Relaxed structures from a DFT study of interstitial Pt in BN (F-43m)

They can include metastable forms and reference structures, such as a clean host or a free molecule. Learned potentials proposed many of the starting structures, and made any amorphous part.

A periodic cell (B140N140Pt, charge +1, net moment 1 μB), relaxed in r2SCAN with forces of up to 0.15 eV/Å left:
281
Lattice="0 -10.829 -7.2194 10.829 7.2194 0 7.2194 0 10.829" pbc="T T T"
N 0.901 -9.932 -6.311
N 2.703 -8.12 -6.317
N 9.933 -4.518 -6.309
B 3.609 -9.019 -5.42
B 1.803 -7.216 -5.417
B 5.405 -7.216 -5.421
B 7.211 -5.412 -5.418
B 9.026 -3.608 -5.421
B 10.832 -1.802 -5.421
N 2.71 -9.923 -4.517
N 0.904 -8.12 -4.514
N 4.508 -8.118 -4.516
N 2.703 -6.313 -4.514
N 6.297 -6.312 -4.528
N 4.503 -4.504 -4.515
N 8.107 -4.503 -4.527
N 6.314 -2.703 -4.512
N 9.933 -2.7 -4.524
B 1.812 -9.013 -3.621
B 3.608 -7.213 -3.616
B 7.186 -7.215 -3.635
B 1.803 -5.413 -3.609
B 5.398 -5.407 -3.619
B 8.979 -5.409 -3.649
B 3.601 -3.604 -3.61
B 7.202 -3.6 -3.616
B 10.835 -3.579 -3.644
B 5.41 -1.803 -3.606
B 9.032 -1.806 -3.614
B 10.834 -0.001 -3.608
N 8.056 -6.303 -2.763
N 9.873 -4.431 -2.78
N 2.709 -8.119 -2.712
N 6.307 -8.119 -2.715
N 4.506 -6.312 -2.713
N 2.703 -4.511 -2.707
N 6.292 -4.495 -2.718
N 4.502 -2.702 -2.708
N 8.101 -2.684 -2.714
N 11.736 -2.7 -2.717
N 6.317 -0.907 -2.701
N 9.932 -0.908 -2.704
N 8.136 0.889 -2.698
N 11.733 0.9 -2.706
B 3.618 -9.015 -1.815
B 5.409 -7.213 -1.812
B 8.927 -7.186 -1.839
B 3.606 -5.411 -1.808
B 7.173 -5.386 -1.817
B 10.501 -5.247 -1.794
B 1.803 -3.611 -1.803
B 5.395 -3.596 -1.807
B 12.659 -3.573 -1.842
B 8.954 -3.549 -1.802
B 3.602 -1.802 -1.802
B 7.2 -1.79 -1.8
B 10.831 -1.799 -1.805
B 5.408 -0.007 -1.796
B 9.03 -0.005 -1.797
B 12.636 0.001 -1.807
B 7.233 1.79 -1.789
B 10.833 1.799 -1.8
N 9.579 -6.044 -1.059
N 4.513 -8.12 -0.909
N 8.1 -8.114 -0.901
N 2.708 -6.319 -0.905
N 6.304 -6.307 -0.909
N 4.505 -4.508 -0.905
N 11.737 -4.5 -0.943
N 8.028 -4.424 -0.899
N 2.703 -2.709 -0.9
N 6.287 -2.68 -0.901
N 9.917 -2.704 -0.9
N 13.542 -2.706 -0.91
N 0.896 -0.915 -0.895
N 4.503 -0.902 -0.895
N 8.119 -0.901 -0.898
N 11.733 -0.907 -0.903
N 6.316 0.9 -0.898
N 9.932 0.896 -0.896
N 8.132 2.7 -0.89
N 11.732 2.702 -0.899
N 9.927 4.504 -0.896
B 5.422 -9.017 -0.003
B 3.613 -7.221 -0.007
B 7.204 -7.211 0.002
B 5.408 -5.408 -0.004
B 8.893 -5.332 0.023
B 3.607 -3.608 -0.003
B 7.168 -3.566 0.004
B 10.782 -3.586 0.041
B 14.472 -3.582 -0.004
B 1.804 -1.81 0.004
B 5.401 -1.793 -0.001
B 9.01 -1.794 0.011
B 12.636 -1.805 -0.007
B 3.602 -0.008 0.01
B 7.215 0.001 0.005
B 10.83 -0.004 0.002
B 5.411 1.803 0.005
B 9.029 1.797 0.008
B 12.636 1.8 -0.002
B 7.241 3.605 0.03
B 10.832 3.601 0.004
B 9.037 5.408 0.014
B 10.831 7.213 0.004
B 12.717 -5.357 0.232
N 6.314 -8.12 0.902
N 4.513 -6.32 0.895
N 8.088 -6.306 0.913
N 2.709 -4.518 0.9
N 6.302 -4.501 0.904
N 9.909 -4.494 0.914
N 13.6 -4.452 0.94
N 4.511 -2.704 0.9
N 8.106 -2.691 0.91
N 11.729 -2.716 0.898
N 15.355 -2.699 0.901
N 2.708 -0.91 0.909
N 6.311 -0.896 0.905
N 9.924 -0.903 0.905
N 13.54 -0.913 0.893
N 4.51 0.903 0.906
N 8.121 0.9 0.906
N 11.734 0.895 0.902
N 6.318 2.705 0.909
N 9.931 2.702 0.909
N 8.137 4.51 0.921
N 11.733 4.504 0.908
N 11.91 -6.141 1.147
B 7.208 -9.032 1.813
B 5.417 -7.22 1.802
B 8.991 -7.247 1.829
B 3.619 -5.423 1.79
B 7.202 -5.41 1.812
B 5.416 -3.606 1.797
B 9.006 -3.593 1.821
B 12.636 -3.577 1.844
B 16.252 -3.612 1.81
B 3.62 -1.805 1.794
B 7.211 -1.794 1.81
B 10.82 -1.807 1.806
B 14.448 -1.802 1.803
B 1.811 0.002 1.798
B 5.416 0.006 1.803
B 9.018 0.001 1.809
B 12.637 -0.018 1.789
B 7.219 1.802 1.807
B 10.829 1.794 1.803
B 9.028 3.603 1.813
B 12.641 3.602 1.797
B 10.835 5.41 1.805
B 10.829 -5.373 1.876
N 6.314 -9.934 2.714
N 8.086 -8.125 2.74
N 6.312 -6.317 2.71
N 9.919 -6.315 2.716
N 4.53 -4.517 2.69
N 8.111 -4.507 2.712
N 15.358 -4.512 2.724
N 6.314 -2.703 2.709
N 9.918 -2.699 2.715
N 13.545 -2.698 2.715
N 4.516 -0.899 2.704
N 8.116 -0.897 2.712
N 11.732 -0.923 2.69
N 15.348 -0.908 2.703
N 6.316 0.905 2.708
N 9.926 0.898 2.707
N 13.549 0.877 2.683
N 8.12 2.707 2.708
N 11.739 2.697 2.708
N 9.933 4.513 2.719
N 13.559 4.506 2.691
N 11.74 6.318 2.703
N 11.731 -4.463 2.757
B 9.015 -9.03 3.618
B 7.208 -7.224 3.62
B 10.823 -7.217 3.612
B 5.426 -5.422 3.604
B 9.016 -5.412 3.615
B 12.64 -5.403 3.637
B 7.215 -3.607 3.613
B 10.822 -3.586 3.637
B 14.445 -3.607 3.618
B 5.423 -1.798 3.603
B 9.015 -1.801 3.615
B 12.636 -1.807 3.613
B 16.248 -1.81 3.61
B 3.626 0.015 3.592
B 7.219 0.006 3.611
B 10.828 -0.032 3.587
B 14.452 -0.018 3.601
B 12.646 1.748 3.563
B 5.413 1.81 3.603
B 9.021 1.803 3.612
B 10.818 3.586 3.607
B 14.482 3.6 3.571
B 12.679 5.428 3.559
N 13.633 2.638 4.433
N 8.115 -6.315 4.516
N 11.725 -6.311 4.512
N 6.314 -4.514 4.515
N 9.918 -4.505 4.519
N 13.538 -4.502 4.52
N 4.52 -2.709 4.506
N 8.114 -2.706 4.515
N 11.729 -2.694 4.524
N 15.347 -2.71 4.512
N 6.318 -0.899 4.512
N 9.921 -0.908 4.512
N 13.551 -0.92 4.505
N 17.146 -0.908 4.517
N 11.744 0.835 4.456
N 4.515 0.907 4.506
N 8.122 0.907 4.516
N 15.37 0.876 4.503
N 9.938 2.719 4.525
N 11.813 4.502 4.457
N 13.553 6.327 4.494
B 12.753 3.314 5.34
B 7.22 -5.416 5.418
B 10.821 -5.408 5.415
B 5.422 -3.614 5.416
B 9.017 -3.607 5.419
B 12.629 -3.601 5.42
B 7.217 -1.805 5.416
B 10.825 -1.801 5.421
B 14.448 -1.815 5.415
B 5.423 0.008 5.408
B 9.02 -0.005 5.418
B 12.658 -0.04 5.407
B 16.26 -0.019 5.416
B 10.857 1.711 5.38
B 14.497 1.738 5.411
B 7.212 1.808 5.414
B 14.477 5.439 5.386
B 12.036 4.829 5.898
N 11.998 2.38 6.141
N 8.117 -4.512 6.321
N 6.313 -2.712 6.319
N 9.919 -2.705 6.32
N 8.114 -0.908 6.318
N 11.733 -0.906 6.318
N 15.365 -0.926 6.318
N 13.618 0.816 6.319
N 6.313 0.902 6.314
N 9.927 0.885 6.32
N 17.149 0.897 6.321
N 15.343 2.697 6.319
N 13.545 4.535 6.293
N 15.348 6.32 6.314
Pt 10.881 3.67 7.042
B 7.219 -3.613 7.224
B 9.018 -1.806 7.223
B 7.205 -0.015 7.223
B 10.829 -0.01 7.226
B 14.475 -0.043 7.225
B 12.708 1.691 7.226
B 16.254 1.791 7.23
B 16.247 5.407 7.221
B 8.99 1.775 7.253
B 14.458 3.564 7.257
N 8.117 -2.711 8.126
N 6.305 -0.916 8.124
N 9.919 -0.907 8.126
N 8.082 0.865 8.126
N 11.734 0.88 8.13
N 13.551 2.693 8.131
N 17.148 2.701 8.128
N 15.337 4.504 8.125
N 9.774 2.561 8.266
B 7.216 -1.813 9.029
B 9.013 -0.013 9.034
B 10.795 1.778 9.047
B 16.251 3.596 9.036
B 12.674 3.609 9.097
B 14.478 5.411 9.069
N 11.728 2.706 9.937
N 9.918 0.87 9.96
N 13.584 4.513 9.981

A periodic cell (B140N140Pt, charge +1, net moment 1 μB), relaxed in r2SCAN with forces of up to 0.23 eV/Å left:
281
Lattice="0 -10.829 -7.2194 10.829 7.2194 0 7.2194 0 10.829" pbc="T T T"
N 0.943 -9.887 -6.31
N 2.708 -8.112 -6.316
N 10.048 -4.353 -6.242
B 3.594 -9.03 -5.409
B 1.803 -7.215 -5.411
B 5.348 -7.238 -5.404
B 6.992 -5.356 -5.402
B 9.028 -3.547 -5.368
B 10.84 -1.786 -5.405
N 2.709 -9.925 -4.5
N 0.906 -8.117 -4.502
N 4.482 -8.131 -4.501
N 2.697 -6.315 -4.506
N 6.222 -6.31 -4.473
N 4.481 -4.503 -4.505
N 8.101 -4.531 -4.549
N 6.298 -2.701 -4.512
N 9.931 -2.678 -4.482
B 1.805 -9.024 -3.599
B 3.594 -7.222 -3.599
B 7.212 -7.198 -3.633
B 1.802 -5.417 -3.605
B 5.367 -5.411 -3.585
B 9.025 -5.423 -3.619
B 3.602 -3.607 -3.612
B 7.202 -3.613 -3.618
B 10.834 -3.599 -3.592
B 9.018 -1.793 -3.594
B 10.827 -0.005 -3.604
N 2.703 -8.125 -2.698
N 6.317 -8.112 -2.725
N 4.49 -6.319 -2.691
N 8.118 -6.313 -2.726
N 2.711 -4.517 -2.705
N 6.302 -4.512 -2.708
N 9.923 -4.508 -2.713
N 4.504 -2.709 -2.707
N 8.112 -2.711 -2.712
N 11.732 -2.703 -2.697
N 6.303 -0.911 -2.709
N 9.921 -0.898 -2.696
N 8.104 0.885 -2.706
N 11.73 0.896 -2.701
B 3.612 -9.027 -1.799
B 5.414 -7.218 -1.809
B 3.609 -5.424 -1.795
B 7.214 -5.412 -1.814
B 10.829 -5.412 -1.805
B 1.839 -3.617 -1.809
B 5.409 -3.61 -1.804
B 9.016 -3.61 -1.809
B 12.637 -3.606 -1.796
B 3.612 -1.807 -1.81
B 7.207 -1.812 -1.807
B 10.826 -1.805 -1.797
B 5.393 -0.018 -1.812
B 9.015 -0.008 -1.798
B 12.636 -0.011 -1.796
B 7.158 1.754 -1.81
B 10.832 1.774 -1.795
N 4.521 -8.129 -0.902
N 8.12 -8.114 -0.92
N 2.726 -6.341 -0.894
N 6.316 -6.316 -0.911
N 9.917 -6.313 -0.919
N 4.512 -4.517 -0.9
N 8.114 -4.511 -0.911
N 11.728 -4.506 -0.902
N 2.715 -2.714 -0.901
N 6.309 -2.709 -0.901
N 9.918 -2.706 -0.904
N 13.54 -2.71 -0.894
N 0.969 -0.852 -0.912
N 4.5 -0.913 -0.904
N 8.111 -0.909 -0.902
N 11.731 -0.908 -0.897
N 6.278 0.869 -0.906
N 9.923 0.896 -0.892
N 11.796 2.65 -0.893
N 8.033 2.658 -0.885
Pt 9.946 4.511 -0.904
B 5.423 -9.02 -0.006
B 3.626 -7.236 0.004
B 7.22 -7.215 -0.011
B 5.418 -5.418 -0.001
B 9.015 -5.412 -0.012
B 12.62 -5.414 -0.004
B 3.622 -3.619 0.008
B 7.213 -3.611 -0.003
B 10.82 -3.606 -0.003
B 14.441 -3.611 0.008
B 1.84 -1.806 0.004
B 5.409 -1.809 0.001
B 9.016 -1.808 0.001
B 12.637 -1.809 0.004
B 3.599 -0.01 -0.001
B 7.203 -0.015 -0.001
B 10.836 -0.017 0.012
B 5.343 1.754 -0.006
B 9.024 1.77 0.024
B 12.687 1.75 0.017
B 6.971 3.514 -0.043
B 11.049 3.404 0.186
B 9.044 5.772 0.221
N 6.322 -8.119 0.897
N 4.522 -6.326 0.904
N 8.118 -6.314 0.892
N 11.697 -6.314 0.874
N 2.732 -4.53 0.917
N 6.315 -4.514 0.901
N 9.911 -4.507 0.891
N 13.531 -4.51 0.913
N 4.515 -2.712 0.908
N 8.113 -2.708 0.901
N 11.725 -2.705 0.9
N 15.35 -2.708 0.907
N 2.712 -0.907 0.91
N 6.308 -0.907 0.907
N 9.922 -0.907 0.905
N 13.551 -0.917 0.906
N 4.475 0.874 0.906
N 8.111 0.892 0.906
N 11.77 0.857 0.918
N 6.194 2.621 0.896
N 7.484 4.479 0.88
N 8.771 4.53 0.889
N 10.041 2.58 0.972
N 11.798 4.501 0.957
B 7.23 -9.009 1.794
B 5.422 -7.221 1.804
B 9.019 -7.215 1.792
B 3.629 -5.429 1.817
B 7.217 -5.416 1.8
B 10.803 -5.409 1.788
B 5.417 -3.615 1.809
B 9.013 -3.608 1.8
B 12.618 -3.601 1.804
B 16.254 -3.58 1.808
B 3.621 -1.809 1.815
B 7.213 -1.808 1.807
B 10.824 -1.806 1.807
B 14.444 -1.805 1.806
B 1.825 0.012 1.816
B 5.405 -0.005 1.807
B 9.021 -0.011 1.812
B 12.656 -0.027 1.813
B 7.203 1.805 1.789
B 10.89 1.714 1.857
B 9.254 3.544 1.862
B 12.691 3.591 1.856
B 10.897 5.438 1.863
N 6.334 -9.91 2.707
N 8.127 -8.114 2.702
N 6.322 -6.321 2.708
N 9.914 -6.314 2.696
N 4.523 -4.52 2.717
N 8.115 -4.513 2.704
N 11.695 -4.499 2.691
N 6.315 -2.71 2.711
N 9.912 -2.703 2.703
N 13.52 -2.69 2.705
N 4.513 -0.905 2.716
N 8.114 -0.904 2.708
N 11.731 -0.907 2.71
N 15.348 -0.906 2.708
N 6.312 0.905 2.706
N 9.934 0.874 2.727
N 13.553 0.886 2.715
N 8.141 2.738 2.665
N 11.772 2.681 2.737
N 13.564 4.508 2.734
N 11.768 6.333 2.735
N 15.311 -4.465 2.766
N 10.023 4.507 2.77
B 7.285 -10.75 3.616
B 9.042 -9.001 3.608
B 7.223 -7.218 3.609
B 10.811 -7.216 3.601
B 5.421 -5.423 3.613
B 9.016 -5.414 3.604
B 12.565 -5.392 3.591
B 7.217 -3.612 3.61
B 10.806 -3.598 3.604
B 14.383 -3.56 3.632
B 5.417 -1.807 3.614
B 9.015 -1.803 3.609
B 12.62 -1.796 3.61
B 16.247 -1.794 3.613
B 3.615 0.002 3.618
B 7.215 0.005 3.606
B 10.829 -0.014 3.62
B 14.446 -0.008 3.614
B 5.41 1.807 3.609
B 9.028 1.808 3.601
B 12.657 1.786 3.626
B 14.456 3.601 3.627
B 12.659 5.417 3.634
B 10.881 3.601 3.651
N 8.121 -6.318 4.513
N 11.702 -6.313 4.507
N 6.318 -4.517 4.516
N 9.913 -4.51 4.507
N 13.423 -4.433 4.511
N 4.52 -2.711 4.523
N 8.116 -2.708 4.512
N 11.7 -2.681 4.505
N 15.333 -2.686 4.526
N 6.316 -0.9 4.512
N 9.919 -0.901 4.511
N 13.533 -0.903 4.513
N 17.15 -0.903 4.514
N 4.513 0.904 4.516
N 8.12 0.916 4.497
N 11.736 0.893 4.516
N 15.346 0.893 4.515
N 9.933 2.706 4.509
N 13.549 2.697 4.522
N 11.756 4.512 4.533
N 13.547 6.321 4.525
B 7.219 -5.42 5.412
B 10.809 -5.409 5.416
B 5.416 -3.616 5.416
B 9.021 -3.609 5.407
B 12.572 -3.568 5.416
B 7.221 -1.799 5.407
B 10.82 -1.796 5.402
B 14.426 -1.795 5.424
B 5.416 0.005 5.41
B 9.024 0.012 5.397
B 12.632 -0.005 5.415
B 16.243 -0.009 5.414
B 7.219 1.821 5.394
B 10.829 1.8 5.409
B 14.44 1.792 5.413
B 9.021 3.614 5.399
B 12.639 3.605 5.418
B 14.442 5.414 5.418
N 8.118 -4.517 6.317
N 6.317 -2.708 6.321
N 9.936 -2.704 6.296
N 8.128 -0.89 6.296
N 11.726 -0.902 6.31
N 15.335 -0.901 6.322
N 6.322 0.92 6.296
N 9.924 0.906 6.305
N 13.532 0.895 6.314
N 17.144 0.888 6.313
N 11.725 2.704 6.307
N 15.335 2.696 6.313
N 13.526 4.511 6.311
N 15.342 6.317 6.32
B 7.224 -3.609 7.2
B 9.068 -1.794 7.17
B 12.622 -1.805 7.218
B 7.23 0.041 7.177
B 10.832 0.004 7.206
B 14.424 -0.011 7.218
B 9.025 1.816 7.201
B 12.618 1.794 7.207
B 16.228 1.766 7.194
B 10.812 3.612 7.198
B 14.394 3.596 7.187
B 16.243 5.418 7.202
N 8.194 -2.702 8.056
N 6.33 -0.856 8.077
N 9.942 -0.895 8.106
N 8.131 0.919 8.106
N 11.722 0.899 8.111
N 9.919 2.712 8.105
N 13.505 2.694 8.107
N 17.13 2.666 8.101
N 15.284 4.502 8.091
B 7.432 -1.631 8.82
B 16.019 3.421 8.863
B 9.067 0.039 9.008
B 10.82 1.809 9.008
B 12.571 3.604 8.983
B 14.399 5.4 9.042
N 9.938 0.918 9.919
N 11.699 2.699 9.91
N 13.43 4.502 9.868

A periodic cell (B140N140Pt, charge +2), relaxed in r2SCAN:
281
Lattice="0 -10.829 -7.2194 10.829 7.2194 0 7.2194 0 10.829" pbc="T T T"
N 0.968 -9.845 -6.319
N 2.73 -8.094 -6.316
N 10.064 -4.25 -6.316
B 3.607 -9.022 -5.41
B 1.815 -7.204 -5.411
B 5.386 -7.234 -5.404
B 7.166 -5.446 -5.381
B 9.046 -3.523 -5.395
B 10.849 -1.766 -5.409
N 2.71 -9.922 -4.507
N 0.913 -8.105 -4.505
N 4.501 -8.126 -4.502
N 2.707 -6.306 -4.504
N 6.29 -6.332 -4.489
N 4.512 -4.509 -4.511
N 8.14 -4.527 -4.55
N 6.32 -2.71 -4.519
N 9.937 -2.667 -4.492
B 1.808 -9.019 -3.604
B 3.605 -7.216 -3.603
B 7.209 -7.237 -3.584
B 1.803 -5.414 -3.602
B 5.403 -5.414 -3.598
B 9.025 -5.419 -3.612
B 3.613 -3.611 -3.605
B 7.223 -3.612 -3.622
B 10.831 -3.598 -3.603
B 5.414 -1.811 -3.615
B 9.024 -1.791 -3.601
B 10.829 -0.005 -3.609
N 2.708 -8.12 -2.703
N 6.309 -8.122 -2.701
N 4.506 -6.312 -2.702
N 8.119 -6.316 -2.712
N 2.703 -4.51 -2.697
N 6.32 -4.511 -2.715
N 9.926 -4.507 -2.714
N 4.51 -2.71 -2.708
N 8.122 -2.71 -2.716
N 11.734 -2.701 -2.706
N 6.308 -0.914 -2.715
N 9.925 -0.898 -2.701
N 8.103 0.875 -2.72
N 11.731 0.896 -2.702
B 3.61 -9.021 -1.805
B 5.414 -7.21 -1.805
B 9.029 -7.212 -1.811
B 3.616 -5.418 -1.796
B 7.222 -5.41 -1.809
B 10.828 -5.408 -1.811
B 1.836 -3.625 -1.777
B 5.418 -3.611 -1.807
B 9.024 -3.609 -1.809
B 12.633 -3.605 -1.805
B 3.619 -1.806 -1.808
B 7.213 -1.814 -1.811
B 10.828 -1.807 -1.802
B 5.402 -0.018 -1.814
B 9.014 -0.019 -1.805
B 12.638 -0.012 -1.798
B 7.164 1.74 -1.825
B 10.827 1.75 -1.796
Pt 10.04 4.423 -1.046
N 4.515 -8.109 -0.912
N 8.129 -8.108 -0.915
N 2.723 -6.334 -0.897
N 6.319 -6.307 -0.909
N 9.931 -6.309 -0.911
N 4.513 -4.511 -0.901
N 8.123 -4.508 -0.908
N 11.732 -4.506 -0.906
N 2.707 -2.708 -0.898
N 6.314 -2.711 -0.905
N 9.925 -2.707 -0.905
N 13.537 -2.704 -0.904
N 4.504 -0.911 -0.906
N 8.115 -0.913 -0.905
N 11.732 -0.907 -0.898
N 0.968 -0.81 -0.918
N 6.29 0.871 -0.907
N 9.92 0.883 -0.896
N 8.058 2.637 -0.913
N 11.775 2.639 -0.87
B 5.42 -8.987 -0.024
B 3.622 -7.224 0.002
B 7.228 -7.199 -0.013
B 5.421 -5.411 -0.001
B 9.029 -5.406 -0.007
B 12.628 -5.407 -0.008
B 3.621 -3.617 0.01
B 7.221 -3.611 -0.002
B 10.828 -3.607 -0.003
B 14.438 -3.594 -0.009
B 1.835 -1.797 0.004
B 5.413 -1.813 0
B 9.021 -1.813 0.001
B 12.635 -1.806 0.002
B 3.612 0.001 -0.002
B 7.206 -0.024 0
B 10.832 -0.023 0.012
B 9.016 1.748 0.014
B 12.68 1.745 0.027
B 5.379 1.772 0.001
B 7.105 3.503 -0.002
B 9.091 6.008 -0.027
B 11.019 3.386 0.241
N 8.998 4.793 0.5
N 6.328 -8.095 0.884
N 4.519 -6.314 0.901
N 8.13 -6.304 0.893
N 11.736 -6.309 0.896
N 2.72 -4.523 0.916
N 6.319 -4.509 0.901
N 9.93 -4.507 0.899
N 13.538 -4.503 0.901
N 4.511 -2.711 0.904
N 8.12 -2.71 0.903
N 11.731 -2.706 0.902
N 15.344 -2.655 0.867
N 2.707 -0.9 0.902
N 6.31 -0.913 0.905
N 9.924 -0.912 0.906
N 13.539 -0.9 0.902
N 4.495 0.887 0.905
N 8.109 0.878 0.911
N 11.743 0.871 0.921
N 6.254 2.642 0.912
N 11.76 4.508 0.941
N 9.931 2.613 0.973
N 7.925 4.224 1.039
B 16.248 -3.488 1.747
B 7.243 -8.968 1.78
B 5.423 -7.204 1.798
B 9.039 -7.196 1.794
B 3.623 -5.422 1.814
B 7.226 -5.408 1.8
B 10.833 -5.405 1.801
B 5.418 -3.613 1.807
B 9.026 -3.61 1.803
B 12.628 -3.599 1.804
B 3.615 -1.809 1.81
B 7.217 -1.813 1.807
B 10.829 -1.811 1.809
B 14.436 -1.779 1.797
B 1.817 0.019 1.807
B 5.404 -0.014 1.809
B 9.022 -0.023 1.817
B 12.642 -0.016 1.816
B 7.197 1.761 1.827
B 10.819 5.439 1.807
B 10.841 1.733 1.859
B 8.995 3.486 1.915
B 12.672 3.596 1.851
N 15.32 -4.346 2.635
N 6.346 -9.852 2.676
N 8.144 -8.09 2.696
N 6.324 -6.309 2.704
N 9.937 -6.303 2.704
N 4.518 -4.515 2.711
N 8.125 -4.509 2.707
N 11.737 -4.508 2.707
N 6.316 -2.711 2.71
N 9.928 -2.711 2.71
N 13.52 -2.678 2.705
N 4.508 -0.909 2.711
N 8.119 -0.914 2.714
N 11.731 -0.909 2.713
N 15.345 -0.886 2.699
N 6.304 0.88 2.719
N 9.927 0.865 2.736
N 13.541 0.898 2.71
N 11.737 2.692 2.721
N 9.91 4.5 2.719
N 13.548 4.511 2.721
N 11.733 6.328 2.706
N 8.105 2.627 2.779
B 7.31 -10.665 3.601
B 9.065 -8.97 3.606
B 7.231 -7.201 3.603
B 10.839 -7.202 3.608
B 5.419 -5.416 3.607
B 9.029 -5.407 3.607
B 12.634 -5.41 3.609
B 7.221 -3.612 3.607
B 10.83 -3.609 3.611
B 14.407 -3.539 3.606
B 5.414 -1.81 3.61
B 9.027 -1.813 3.611
B 12.625 -1.794 3.612
B 16.251 -1.762 3.6
B 3.609 0.001 3.612
B 7.217 -0.014 3.617
B 10.834 -0.019 3.622
B 14.44 0.004 3.607
B 5.408 1.801 3.615
B 9.023 1.764 3.648
B 12.639 1.794 3.617
B 10.828 3.607 3.618
B 14.446 3.604 3.616
B 12.634 5.419 3.612
N 8.129 -6.307 4.514
N 11.737 -6.309 4.514
N 6.318 -4.513 4.513
N 9.928 -4.508 4.517
N 13.553 -4.518 4.501
N 4.513 -2.71 4.515
N 8.121 -2.71 4.516
N 11.734 -2.711 4.514
N 15.339 -2.667 4.509
N 6.316 -0.909 4.517
N 9.932 -0.915 4.518
N 13.534 -0.897 4.51
N 17.156 -0.887 4.506
N 4.51 0.903 4.514
N 8.123 0.882 4.529
N 11.734 0.896 4.513
N 15.342 0.9 4.506
N 9.928 2.7 4.515
N 13.536 2.703 4.508
N 11.729 4.514 4.505
N 13.536 6.321 4.511
B 7.218 -5.417 5.407
B 10.83 -5.409 5.418
B 5.408 -3.617 5.403
B 9.023 -3.61 5.413
B 12.636 -3.608 5.416
B 7.223 -1.805 5.405
B 10.836 -1.807 5.412
B 14.433 -1.788 5.415
B 5.415 0.007 5.404
B 9.038 -0.001 5.409
B 12.633 -0.002 5.409
B 16.242 -0.004 5.403
B 7.225 1.817 5.406
B 10.834 1.805 5.409
B 14.43 1.794 5.4
B 12.625 3.609 5.399
B 14.434 5.417 5.404
N 8.116 -4.51 6.324
N 6.314 -2.707 6.316
N 9.925 -2.709 6.323
N 8.132 -0.895 6.309
N 11.735 -0.907 6.311
N 15.338 -0.9 6.313
N 6.321 0.929 6.295
N 9.936 0.906 6.309
N 13.531 0.897 6.308
N 17.144 0.888 6.303
N 11.731 2.709 6.306
N 15.329 2.696 6.301
N 13.521 4.515 6.297
N 15.342 6.324 6.313
B 7.197 -3.621 7.188
B 9.064 -1.77 7.183
B 10.845 0.009 7.202
B 14.425 -0.016 7.207
B 7.244 0.073 7.157
B 16.217 1.747 7.172
B 9.043 1.832 7.199
B 12.625 1.799 7.202
B 10.834 3.62 7.208
B 14.388 3.597 7.167
B 16.241 5.424 7.182
N 8.106 -2.704 8.142
N 9.942 -0.89 8.11
N 6.328 -0.816 8.064
N 8.146 0.942 8.098
N 11.734 0.902 8.11
N 17.119 2.644 8.08
N 9.94 2.724 8.11
N 13.521 2.697 8.106
N 15.293 4.51 8.077
B 7.437 -1.47 8.811
B 15.988 3.388 8.811
B 9.093 0.076 8.998
B 10.847 1.825 9.01
B 12.627 3.612 9.011
B 14.427 5.432 9.021
N 9.957 0.937 9.918
N 11.736 2.715 9.92
N 13.542 4.51 9.929
